Calculated properties

Ti3SiO8 (Pm)
functional: DD-r2SCANH
calculated widest gap near the Fermi level: 5.607 eV
calculated gap between filled and empty levels: 5.607 eV

CdHgZnS3 (P21), Ag-for-Hg substitution (AgHg), 1-in-6 replacement
functional: DFT-HSE06
calculated widest gap near the Fermi level: 1.789 eV
calculated gap between filled and empty levels: 0.000 eV

LaTiNbO6 (C2), F-for-O substitution (FO) (site 2 of 6), 1-in-24 replacement
functional: DFT-HSE06
calculated widest gap near the Fermi level: 3.257 eV
calculated gap between filled and empty levels: 1.802 eV
net spin moment of the cell: 1 μB
largest spin moment on one atom: 0.578 μB

X1-lutetium monosilicate, S-for-O substitution (SO) (site 2 of 5), 1-in-20 replacement
functional: DFT-HSE06
calculated widest gap near the Fermi level: 5.726 eV
calculated gap between filled and empty levels: 5.726 eV
measured: undoped Lu2SiO5 (C2/c): optical gap = 6.6 eV (8 K)

Na2Li2RuO4 (C2/m), Ni-for-Li substitution (NiLi), 1-in-6 replacement
functional: DFT-PBEsol
remark: not the ground state; doubtful: the cell isn't fully relaxed
calculated widest gap near the Fermi level: 0.411 eV
calculated gap between filled and empty levels: 0.000 eV

Mg2CdZnSe4 (I-42m)
functional: BLYP
calculated widest gap near the Fermi level: 1.862 eV
calculated gap between filled and empty levels: 1.862 eV

LiBa4Ta3O12 (Im-3m)
functional: DD-PBE0
calculated widest gap near the Fermi level: 4.948 eV
calculated gap between filled and empty levels: 4.948 eV

4H-zinc monosulfide (P63mc)
functional: DFT-HSE06
calculated widest gap near the Fermi level: 3.339 eV
calculated gap between filled and empty levels: 3.339 eV
measured: band gap = 3.85 eV (4H)

Sr2CaO3 (Fddd)
functional: DFT-r2SCAN
calculated widest gap near the Fermi level: 3.830 eV
calculated gap between filled and empty levels: 3.830 eV

Bi2S3 (P-1)
functional: RS-DDH
calculated widest gap near the Fermi level: 1.134 eV
calculated gap between filled and empty levels: 1.134 eV
measured: Bi2S3 (Pnma): band gap = 1.3 eV (direct)

dimagnesium silicate (Mg2SiO4) (Cmc21), Co-for-Mg substitution (CoMg) (6-fold site), 5% Co substitution
functional: DFT-HSE06
calculated widest gap near the Fermi level: 4.733 eV
calculated gap between filled and empty levels: 4.733 eV
net spin moment of the cell: 3 μB
largest spin moment on one atom: 2.638 μB
measured: undoped Mg2SiO4 (forsterite, Pnma): band gap = 8.8 eV (298 K, approximate value)

NiAs-type magnesium telluride, Si-for-Mg substitution (SiMg), 6.25% Si substitution
functional: DFT-HSE06
calculated widest gap near the Fermi level: 1.335 eV
calculated gap between filled and empty levels: 1.335 eV
measured: undoped MgTe (phase not stated): band gap = 3.5 eV (approximate value)

Sc3In3Ga2N8 (C2/m)
functional: DFT-HSE06
calculated widest gap near the Fermi level: 2.466 eV
calculated gap between filled and empty levels: 2.466 eV

Ga4Al3As7 (P1), Ge-for-Ga substitution (GeGa) (site 2 of 2), 1-in-8 replacement
functional: DFT-r2SCAN
calculated widest gap near the Fermi level: 1.150 eV
calculated gap between filled and empty levels: 0.000 eV

Mn2RuC6N6 (P-31m), neutral N-on-C antisite defect (NC), 30 atoms/cell
functional: DFT-PBEsol
calculated widest gap near the Fermi level: 0.640 eV
calculated gap between filled and empty levels: 0.409 eV

chalcopyrite cadmium tin diarsenide, Mo-for-Sn substitution (MoSn), 1-in-8 replacement
functional: PBE0
calculated widest gap near the Fermi level: 1.170 eV
calculated gap between filled and empty levels: 1.170 eV
net spin moment of the cell: 2 μB
largest spin moment on one atom: 1.488 μB
measured: undoped CdSnAs2 (chalcopyrite, I-42d): band gap = 0.26 eV

LaIn2BiSe4 (P2/m), neutral Se vacancy (VSe) (next to 2 Bi, 3 In and 1 La), 32 atoms/cell
functional: CAM-B3LYP
remark: doubtful: differences from other cells or methods may come from unequal k-meshes, smearings or other settings
calculated widest gap near the Fermi level: 3.018 eV
calculated gap between filled and empty levels: 3.018 eV

epsilon-iron monosilicide (P213)
functional: revPBE0
calculated widest gap near the Fermi level: 2.270 eV
calculated gap between filled and empty levels: 2.270 eV
measured: band gap = 0.06 eV (cubic, single crystal, electrical resistivity)

strontium tellurite (SrTeO3) (P21/c), Ga-for-Te substitution (GaTe), 1-in-8 replacement
functional: DFT-HSE06
calculated widest gap near the Fermi level: 2.874 eV
calculated gap between filled and empty levels: 1.846 eV
net spin moment of the cell: 1 μB
largest spin moment on one atom: 0.236 μB

Ba2AuO2I (R-3m), neutral I-on-Au antisite defect (IAu), 24 atoms/cell
functional: r2SCAN+rVV10
calculated widest gap near the Fermi level: 2.441 eV
calculated gap between filled and empty levels: 2.441 eV

NaCaLuH6 (P-6)
functional: DFT-HSE06
calculated widest gap near the Fermi level: 4.226 eV
calculated gap between filled and empty levels: 4.226 eV

Ge6SnSe8, neutral Sn-on-Se antisite defect (SnSe) (next to 2 Ge and 1 Sn) in a sheet, 30 atoms/cell
functional: DFT-PBEsol
calculated widest gap near the Fermi level: 0.397 eV
calculated gap between filled and empty levels: 0.397 eV

AcZnPO (R-3m), Lu-for-Ac substitution (LuAc), 1-in-8 replacement
functional: DFT-HSE06
calculated widest gap near the Fermi level: 1.825 eV
calculated gap between filled and empty levels: 1.825 eV

chalcopyrite ZnSnAs2 (I-42d)
functional: CAM-B3LYP
calculated widest gap near the Fermi level: 2.809 eV
calculated gap between filled and empty levels: 2.809 eV
measured: band gap = 0.7 eV

β-gallium monosulfide (P63/mmc), Ge-for-S substitution (GeS), 1-in-16 replacement
functional: TM
calculated widest gap near the Fermi level: 0.362 eV
calculated gap between filled and empty levels: 0.165 eV
measured: undoped GaS (layered hexagonal, P63/mmc): band gap = 2.52 eV (photoconductivity spectroscopy)

InAl2As2Sb (I-4m2)
functional: DFT-HSE06
calculated widest gap near the Fermi level: 1.460 eV
calculated gap between filled and empty levels: 1.460 eV

Mg2CdHgTe4 (Amm2)
functional: DFT-HSE06
calculated widest gap near the Fermi level: 1.601 eV
calculated gap between filled and empty levels: 1.601 eV

Ga5Al2As5Sb2 (P1)
functional: DFT-r2SCAN
calculated widest gap near the Fermi level: 0.981 eV
calculated gap between filled and empty levels: 0.981 eV

NaRaIrH6 (F-43m)
functional: DFT-HSE06
calculated widest gap near the Fermi level: 4.524 eV
calculated gap between filled and empty levels: 4.524 eV

MgZn6O7 (Cm), Ga-for-Zn substitution (GaZn) (site 3 of 6), 1-in-18 replacement
functional: DFT-HSE06
calculated widest gap near the Fermi level: 2.473 eV
calculated gap between filled and empty levels: 0.000 eV

Rb2SeF4Br2 (I4/mmm), neutral Br vacancy, 36-atom cell
functional: DFT-r2SCAN
calculated widest gap near the Fermi level: 1.502 eV
calculated gap between filled and empty levels: 1.082 eV

Sb4SSeTe4 (R3m), neutral Te vacancy (site 3 of 4), 40-atom cell
functional: HISS
calculated widest gap near the Fermi level: 0.328 eV
calculated gap between filled and empty levels: 0.328 eV